Computed values

1. hexagonal Mg<sub>3</sub>PtGa<sub>3</sub>Ge<sub>2</sub> (P-62m): HSE calculated band gap 0.0 eV
2. (100) tetragonal Ir<sub>3</sub>Pt surface (I4/mmm), t<sub>film</sub> = 3.8 Å: GGA-PBEsol work function 5.8 eV
3. (010) monoclinic Pb<sub>5</sub>Sn<sub>2</sub>Se<sub>7</sub> surface (C2/m), t<sub>film</sub> = 13.4 Å: HISS electron affinity 3.5 eV
4. (100) tetragonal Sc<sub>2</sub>Pd<sub>2</sub>Sn surface (P4/mbm), t<sub>film</sub> = 3.7 Å: MS1 (remark: doubtful: it includes the strain energy of another functional's geometry) surface energy 1.4 J/m²
5. A15 triniobium germanide, Li<sub>Ge</sub> center, 1 out of 8: PET-OMat-S (machine-learned potential) substitution energy 2.9 eV
6. rhombohedral tetraaluminium tricarbide, F<sub>C</sub> center (6-fold site), 1 out of 21: GGA-PBEsol calculated widest gap near the Fermi level 1.256 eV, calculated gap between filled and empty levels 0.000 eV [measured: undoped Al4C3 (R-3m): band gap = 3.0 eV (approximate value)]
7. (100) tetragonal Cs<sub>3</sub>H<sub>2</sub>F surface (I4/mmm), t<sub>film</sub> = 6.5 Å: r²SCAN surface energy 0.3 J/m²
8. orthorhombic Pb<sub>2</sub>SeTe (Pmmn): SCAN calculated widest gap near the Fermi level 0.683 eV, calculated gap between filled and empty levels 0.683 eV [measured: PbSe0.5Te0.5 (alloy, Fm-3m): band gap = 0.3 eV (300 K, optical gap)]
9. SnSSe (P3m1), P substituting for Se (site 4 of 4), 8.33% P: r2SCAN+rVV10 (remark: doubtful: the moment doesn't fit the electron count, so bands are partly filled on this k-mesh) net spin moment of the cell 0.750 μB, largest spin moment on one atom 0.116 μB
10. SrAuAg (Pnma), Ba substituting for Sr, 1 in 8: r²SCAN substitution energy 0.1 eV
11. hexagonal WNi<sub>2</sub> (P6/mmm), neutral C<sub>i</sub> center, Ni-rich limit, 36-atom supercell: GGA-PBEsol formation energy 0.4 eV
12. HfTiMoNi, (110) film, about 9 Å thick, with Pt for the outermost Ni: mTASK density of states within about 0.2 eV of the Fermi level 0.673 states/eV per atom